We ran GW (G0W0@PBE) on C40 CrSi2 (at 3 GPa) and found that its theoretical band gap is 0.51 eV. Experimentally, CrSi2 (C40, P6222) at ambient pressure has a band gap of 0.35 eV (thermal gap, resistivity and Hall effect).

When a free-standing 2D crystal of Ge2SSe (+1% biaxial strain in its plane) is calculated with DFT (PBE) (remark: doubtful: it relaxed to a cell whose proportions differ from the given one's by over 8%), the wavenumber of the lowest-lying optical phonon at the Brillouin zone centre (negative if imaginary) is 74.51 cm-1.

When Mn2Cu3Ni3 (P-4m2) is calculated with DFT-LDA, the total magnetic moment per atom is 1.12 Bohr magnetons per atom.

When TaTiO4 (Pmmm) is calculated with PET-OMat-S (machine-learned potential), the V/N is 11.5 Å^3/atom.

When Si (C2/m) (-0.8% biaxial strain in the (001) plane) is calculated with r2SCAN meta-GGA (remark: without LO-TO splitting), the highest Γ-point phonon frequency is 546 cm-1. Measurements on unstrained Si (Fd-3m) find a highest zone-centre phonon of 520 cm⁻¹ (Raman scattering).

When CuO (P63mc) is calculated with PET-OMat-S (machine-learned potential), the elastic tensor component C44 is 14.84 GPa, the Poisson's ratio from the Hill-averaged bulk and shear moduli is 0.430, the longitudinal acoustic velocity (polycrystalline average) is 5.323 km s⁻¹, the shear sound speed (polycrystalline) is 1.862 km s⁻¹ and the Debye temperature from elastic constants is 278.9 K. In the lab, CuO (C2/c) shows a Poisson's ratio of 0.31 (polycrystal, measured elastic data extrapolated to full density) and a Debye temperature of 390 K (calorimetric, low-temperature heat capacity).

When B2 TiPd (Pm-3m) is calculated with DFT (PBE) (remark: doubtful: the cell is unstable against strain in DFT), the elastic tensor component C11 is 136.3 GPa, the elastic tensor component C12 is 160.4 GPa and the elastic tensor component C44 is 46.40 GPa.

We ran vdW-DF2 on rock-salt BaSe (Fm-3m) and found that its mh* (harmonic average over directions) is 0.505 m_e.